DFT (PBEsol) run on AgSnSb (F-43m) finished: lattice constant a = 6.732 Å, density = 7.584 g/cm³, mean distance to the nearest neighbour = 2.915 Å
PET-OMat-S (machine-learned potential) run on Pd2InCu3 (P4/mmm) (remark: without LO-TO splitting) finished: highest zone-center phonon = 193 cm-1
DFT (PBEsol) run on Y₄N₂Br₃Cl₃ (Cm) finished: static dielectric constant = 8.2
DFT (PBEsol) run on MgAgZn₂ (I4/mmm) finished: resistivity times mean free path, ρλ (mean over directions) = 11.10 10⁻¹⁶ Ω m², resistivity times mean free path, ρλ (in the basal plane) = 9.939 10⁻¹⁶ Ω m², resistivity times mean free path, ρλ (along c) = 14.46 10⁻¹⁶ Ω m², Poisson's ratio (Hill average) = 0.344, longitudinal speed of sound in a polycrystal = 4.128 km/s, transverse speed of sound in a polycrystal = 2.016 km/s
PET-OMAD-S (machine-learned potential) run on TaV₂SiC₄ (P3m1) finished: formation energy = 0.08 eV/atom
hybrid DFT (HSE06) run on Pd₃Au₃Cu₃In₂Sn (P-1) finished: calculated band gap = 0.00 eV
SevenNet-0 (machine-learned potential) run on Hf₂TiSi₆ (C222) finished: shear modulus (Hill average) = 56.19 GPa, Young's modulus (Hill average) = 148.9 GPa, Poisson's ratio (Hill average) = 0.325, longitudinal speed of sound in a polycrystal = 5.612 km/s, transverse speed of sound in a polycrystal = 2.856 km/s, elastic Debye temperature = 383.3 K
DFT (r2SCAN) run on HgTl₂PbCl₄ (C2/m) finished: volume = 31.1 Å³/atom
DFT (PBEsol) run on BaMgZnAl (F-43m), at 1.5 gigapascals finished: density of states within about 0.2 eV of the Fermi level = 0.473 states/eV per atom, mean Fermi velocity = 6.714 10⁵ m/s
PET-OMat-S+D3(BJ) (machine-learned potential) run on Mg₂Hg₂SSe₃ (P3m1) finished: lowest optical phonon at the zone centre (negative if imaginary) = 20.48 cm⁻¹
r2SCAN+D3(BJ) run on tetragonal KN₃, -2% uniaxial strain parallel to [100] finished: volume = 15.7 Å³/atom [expt.: unstrained KN3 (I4/mcm): volume = 16.62 Å³/atom (diffraction)]
PET-OMat-S (machine-learned potential) run on ZrTiPt (P4/nmm) finished: shear modulus (Hill average) = 47.07 GPa, Young's modulus (Hill average) = 127.2 GPa, elastic constant C11 = 206.0 GPa, elastic constant C12 = 118.5 GPa, elastic constant C13 = 125.4 GPa, elastic constant C33 = 148.3 GPa